Computed values

formula & symmetry & theory & remark & result & lab value \\
\hline
NaAgFe2S4 & Pc & r2SCAN & - & heat of formation -0.53 eV per atom & - \\
Hf$_6$N$_5$ & P6$_3$/mcm & r2SCAN & the magnetic order is undecided & maximum atomic magnetic moment μ$_{max}$ 0.02 Bohr magnetons; magnetic polarization J 0.03 T; magnitude of the spin polarisation of the Fermi-level density of states 16 % & - \\
Nb$_3$NiSi$_2$ & I4/mcm & r2SCAN & - & average volume per atom 15.0 Å³/atom & - \\
FeRu$_5$Al$_4$ & P4/mmm & r2SCAN & - & heat of formation -0.57 eV per atom & - \\
Cu$_4$WSe$_5$ & P$\bar{1}$ & r2SCAN+rVV10 & - & D$_{calc}$ 6.45 g/cm³; ΔE vs. competing phases 35 meV/atom; cohesive energy per atom 4.12 eV per atom; DOS at E$_F$ 0.04 per eV per atom & - \\
BaLaTc$_2$O$_5$N & P4/mmm & HSE06 & - & maximum atomic magnetic moment μ$_{max}$ 1.37 Bohr magnetons; magnetic polarization J 0.00 T & - \\
TaVO$_5$ & P4/n & r2SCAN & - & average volume per atom 13.0 Å³/atom & TaVO5 (Pnma): volume = 16.19 Å³/atom (diffraction) \\
VOF & Pmn21 & a test of r2SCAN+U's magnetic order (no splitting calculated) & - & HSE06 mean altermagnetic band splitting 0.000 eV & - \\
TiMo6Se8 & P-1 & r2SCAN+rVV10 & - & K$_0$ 66 GPa & - \\
LiMnOs3 & P-3m1 & r2SCAN & - & average volume per atom 14.7 Å³/atom & - \\
(100) Mn$_3$Al surface & Pm$\bar{3}$m & r2SCAN & - & surface formation energy 1.73 J/m2 & - \\
Ru2CuSn & Pma2 & r2SCAN & - & D$_{calc}$ 10.91 g/cm³; ΔE vs. competing phases 87 meV/atom; cohesive energy per atom 4.91 eV per atom; DOS at E$_F$ 0.44 per eV per atom & - \\
LaVP$_2$ & Pnma & r2SCAN+rVV10 & - & average volume per atom 20.2 Å³/atom & - \\
MnRu$_2$Se$_5$ & R3m & r2SCAN+rVV10 & - & heat of formation -0.34 eV per atom & - \\
Be3P2 & I41/acd & r2SCAN & - & D$_{calc}$ 2.24 g/cm³; cohesive energy per atom 3.97 eV per atom & density = 2.23 g/cm³ (tetragonal) \\
Bi$_3$GaSe$_6$ & R$\bar{3}$m & r2SCAN+rVV10 & - & D$_{calc}$ 7.44 g/cm³; ΔE vs. competing phases 166 meV/atom; cohesive energy per atom 3.02 eV per atom; DOS at E$_F$ 0.37 per eV per atom & - \\